Calculated properties

Compound & Symmetry & Case & Theory & Remark & Result & observed \\
\hline
orthorhombic RbDy$_2$CuS$_4$ & Cmcm, #63 & - & the study of doping limits (r²SCAN+rVV10, against HSE06's band edges) & - & p-type doping limit relative to the valence band maximum -0.44 eV; upper limit of the Fermi level under n-type doping, measured down from the CBM 0.12 eV & - \\
YCu6O8Cl & Fm-3m & - & r2SCAN & - & mean atomic volume 12 Å^3/atom & - \\
trigonal CoGa$_5$O$_9$ & P$\bar{3}$, #147 & - & r2SCAN & - & K$_0$ 239 GPa & - \\
monoclinic Bi$_2$Mg$_3$O$_6$(OH)$_4$ & Cm, #8 & - & r²SCAN+rVV10 & - & E$_f$ -1.6 eV per atom & - \\
monoclinic Cr$_8$Ni$_3$Zn(001) surface & C2/m, #12 & - & r2SCAN & - & WF 4.4 eV & - \\
CsBa4LaSi6 & Pmmn & - & r²SCAN+rVV10 & - & volumetric mass density 4.42 g/cm^3; decomposition energy (negative if stable) 59 meV atom⁻¹; atomisation energy per atom 4.06 eV per atom; total density of states (TDOS) at E$_F$ 0.26 per eV per atom & - \\
HfZrO4 & P-1 & (111) surface & r2SCAN & - & E$_{surf}$ 1.2 J/m² & - \\
triclinic Al$_2$Cr$_2$WO$_{12}$ & P$\bar{1}$, #2 & - & r2SCAN & - & shear modulus μ 35 GPa; Young's modulus 77 GPa & - \\
orthorhombic Ni$_2$Cu$_2$Zn$_3$Ge & Pmmn, #59 & - & r²SCAN+rVV10 & - & theoretical band gap E$_g$ 0.0 eV & - \\
monoclinic Ca$_2$Bi$_2$O$_7$(001) surface & C2/c, #15 & - & r2SCAN & may be polar & E$_{surf}$ 1.1 J/m² & - \\
orthorhombic RuOsSi$_4$ & Cmce, #64 & - & HSE06 & - & theoretical min. direct gap 1.45 eV; theoretical energy gap including spin-orbit interaction 1.37 eV & - \\
monoclinic TlScSiSeS$_3$ & P2$_1$, #4 & start: r²SCAN & GW (G₀W₀@r²SCAN) & - & theoretical band gap E$_g$ 3.5 eV & - \\
monoclinic Eu$_2$Te$_4$O$_{11}$ & C2/c, #15 & - & r2SCAN & the magnetic order is undecided & net spin moment 0.7 μB/atom & - \\
RhPt5Ge2 & I422 & - & r2SCAN & - & volumetric mass density 16.93 g/cm^3; decomposition energy (negative if stable) 49 meV atom⁻¹; atomisation energy per atom 5.50 eV per atom; total density of states (TDOS) at E$_F$ 0.71 per eV per atom & - \\
cubic Lu$_5$Se$_6$S$_2$(111) surface & P4$_3$32, #212 & - & r²SCAN+rVV10 & - & E$_{surf}$ 0.8 J/m² & - \\
monoclinic LiCaB$_9$(310) surface & C2/m, #12 & - & r2SCAN & - & E$_{surf}$ 1.9 J/m² & - \\
BaZrN2 & P4/nmm & - & PBEsol & - & mean atomic volume 18 Å^3/atom & - \\
Ni20InSn2B6 & Fm-3m & (100) surface, no spin & r2SCAN & - & E$_{surf}$ 2.2 J/m² & - \\
tetragonal Re$_2$O$_5$F & P4/mmm, #123 & - & r2SCAN & - & E$_f$ -1.9 eV per atom & - \\
double perovskite Sr$_2$CaMoO$_6$ & - & - & HSE06 & - & theoretical min. direct gap 3.84 eV & band gap 2.7 eV (powder, diffuse reflectance) \\
CsVF6 & R-3 & start: HSE06 & G₀W₀@HSE06 (with r²SCAN's spin-orbit coupling added) & - & minimum direct G0W0 band gap with spin-orbit coupling (HSE06 starting point) 7.22 eV; G0W0+SOC offset of the lowest direct gap above the band gap (HSE06 starting point) 0.03 eV & - \\
orthorhombic Ba$_2$Sr$_2$GeTe$_2$ & Fdd2, #43 & - & r²SCAN+rVV10 & - & shear modulus μ 18 GPa; Young's modulus 45 GPa & - \\
tetragonal AcNiGa & P4/nmm, #129 & - & r2SCAN & - & E$_f$ -0.5 eV per atom & - \\
monoclinic Yb$_2$PaN$_3$ & C2/m, #12 & - & HSE06 & - & theoretical band gap E$_g$ 0.2 eV & - \\